Compound	Symmetry	System	Theory	Result	observed
monoclinic Cl3 H3 S3 Ti1 Zr2	Cm	-	r²SCAN+D3(BJ)-ATM	direction-averaged hole mass m$_{h}$ (harmonic mean) 0.924 mₑ	-
3R-tungsten disulfide	R3m	pressure: 1 GPa	HSE06+D3(BJ)	average volume per atom 16.4 Å3/atom	WS2 (R3m) at ambient pressure: volume 17.74 Å³/atom (diffraction)
rhombohedral Be1 Hg4 S1 Se4	R3m	-	MACE-MPA-0 (machine-learned potential)	average volume per atom 27.2 Å3/atom	-
monoclinic Hf1 Si6 Ta1 Zr1	P2	-	DFT (PBEsol)	Debye temperature from elastic constants 544.2 K	-
tetragonal Bi1 In1 O2 Sc1	I4mm	under biaxial strain of -2.4% in the (001) plane	DFT-LDA	density of states within about 0.2 eV of the Fermi energy 0.220 states/eV per atom	-
Cs2SrPb2Se2S2	C2/m	-	DFT (r2SCAN)	E$_{f}$ -1.31 eV/atom	-
monoclinic Al3 As3 Bi1 In1	Pm	-	DFT (r2SCAN)	average distance from the Bi site to its 4 nearest neighbors 2.701 angstrom	-
hexagonal Ag1 Au1 Zn2 Zr2	P$\bar{6}$m2	pressure: 7.5 GPa	HISS	lowest optical phonon frequency at Γ (imaginary shown as negative) 86.68 1/cm	-